Calculated properties

When Al2Se3 (Cc) is measured, the band gap is 3.1 eV.
Q: What does HSE06 hybrid DFT give for Al2Se3 (space group Cc, #9)?
A: The calculated band gap is 2.90 eV.

Task: estimate the r2SCAN meta-GGA result for TiAu2 (space group I4/mmm, #139) (without spin polarization).
Answer: calculated band gap 0.00 eV

Q: What does r²SCANh give for CuFeRh2O5 (space group P-6m2)?
A: The calculated band gap is 1.18 eV.

Q: What does r2SCAN meta-GGA give for Sc2NbO5 (space group C2/m, #12)?
A: The calculated band gap is 0.54 eV.

Q: What does HSE06 hybrid DFT give for Al2W3N6 (space group Cm, #8)?
A: The calculated band gap is 1.06 eV.

Q: What does r²SCAN+rVV10 give for TaWS5 (space group P2_1/m, #11) (without spin polarization)?
A: The calculated band gap is 0.00 eV.

Task: estimate the r2SCAN meta-GGA result for Cu2PdSi (space group C2/c, #15) (without spin polarization).
Answer: calculated band gap 0.00 eV

In the lab, SnS2 (P-3m1) shows a band gap of 2.2 eV (CdI2 type, berndtite).
Task: estimate the HSE06 hybrid DFT result for 2H-SnS2.
Answer: calculated band gap 2.32 eV

Q: What does r²SCAN+rVV10 give for Ni2TeS2 (space group Pmn2_1, #31)?
A: The calculated band gap is 0.13 eV.

Q: What does r2SCAN meta-GGA give for GdY3RuI5 (space group P4_2/nnm, #134)?
A: The calculated band gap is 0.21 eV.

Task: estimate the r2SCAN meta-GGA result for Cr4GaC2As (space group P6_3/mmc, #194).
Answer: calculated band gap 0.00 eV

Task: estimate the r2SCAN meta-GGA result for Cr3Mn3C (space group Fd-3m, #227).
Answer: calculated band gap 0.00 eV